* NiGeO3 (R32), R32 ordering, 75% unlike pairs: GGA-PBEsol volume per atom 9 A^3/atom
* Ba3Pd2P4 (C2/m): r²SCAN volume per atom 24 A^3/atom
* vanadyl molybdate (P4/n): GGA-PBEsol (remark: doubtful) volume per atom 14 A^3/atom [measured: volume 13.30 Å³/atom (diffraction)]
* C28H16N2 (C2/c): r2SCAN+D3(BJ) volume per atom 10 A^3/atom [measured: volume 10.38 Å³/atom (190 K, diffraction)]
* epsilon-triiron nitride: SevenNet-0 (machine-learned potential) volume per atom 10 A^3/atom [measured: volume 10.58 Å³/atom (diffraction)]
* SrAuBi (P-6m2): PET-MAD-S 1.6 (machine-learned potential) volume per atom 30 A^3/atom [measured: SrAuBi (P63/mmc): volume 28.80 Å³/atom (diffraction)]
* ordered InAs0.875Sb0.125 (P-4m2): HSE volume per atom 29 A^3/atom
* Ba2Cu4Sn3Bi (P-4m2), -1% biaxial strain parallel to (100): r²SCAN volume per atom 24 A^3/atom
* Na2TlNbO4 (I-42m): SCAN volume per atom 16 A^3/atom
* HfSnO4 (Cmmm): TM volume per atom 12 A^3/atom
* C8H4Cl2O2 (C2/c): SevenNet-0+D3(BJ) (machine-learned potential) volume per atom 12 A^3/atom
* Ba4PtLi (C2/m): HSE volume per atom 53 A^3/atom
* C6H10S6 (C2), at 6 GPa: r2SCAN+D3(BJ) volume per atom 10 A^3/atom
* Lu3CP (Cmcm): HSE volume per atom 19 A^3/atom
* Ag2Bi2ZrO4Se2 (I4/mmm): r²SCAN volume per atom 17 A^3/atom
* HfZr2Zn3 (I4/mmm): PET-OMAD-S (machine-learned potential) volume per atom 18 A^3/atom
* LiCoN (Pmn21): SevenNet-0 (machine-learned potential) volume per atom 10 A^3/atom
* rhodium metal, +2% biaxial strain parallel to (110): OFR2 volume per atom 14 A^3/atom [measured: unstrained Rh (Fm-3m): volume 13.75 Å³/atom (diffraction)]
* Ti2WHf3 (P4/mmm): BEEF-vdW volume per atom 20 A^3/atom
* RuCo2Ni (Cm): MACE-MPA-0 (machine-learned potential) volume per atom 12 A^3/atom
* ordered Hf0.5Ti0.5Nb0.5Ta0.5C2 (P-1): PET-MAD-S 1.6 (machine-learned potential) volume per atom 11 A^3/atom
* Ba2CuO3 (Immm), +2.4% strain applied along the [010] axis: GGA-PBEsol volume per atom 17 A^3/atom
* Hf4CrC2Te (P-6m2): GGA-PBEsol volume per atom 16 A^3/atom
* Ga7P2As3Sb2 (Cm): PET-OMat-S (machine-learned potential) volume per atom 25 A^3/atom
* In2GaBNP3 (P1), -1% biaxial strain parallel to (010): HSE volume per atom 17 A^3/atom
* TiNb3Ga4 (Pmm2): PET-MAD-S 1.6 (machine-learned potential) volume per atom 16 A^3/atom
* WN (I41md): r²SCAN volume per atom 10 A^3/atom [measured: WN (P-6m2): volume 10.23 Å³/atom (diffraction)]
* LaPtGe2 (Cmcm): r²SCAN volume per atom 21 A^3/atom
* C16H12N2O8PtS4 (P-1), external pressure of 8 GPa: rVV10 volume per atom 9 A^3/atom [measured: C16H12N2O8PtS4 (P-1) at ambient pressure: volume 11.49 Å³/atom (173 K, diffraction)]
* CaSnS2 (Imma): PET-OMat-S+D3(BJ) (machine-learned potential) volume per atom 24 A^3/atom
* ZrTeFI (R3m), R3m ordering, 55% unlike pairs: PET-MAD-S 1.6+D3(BJ) (machine-learned potential) volume per atom 25 A^3/atom
* In2Sn5 (R-3m): PET-OMat-S (machine-learned potential) volume per atom 28 A^3/atom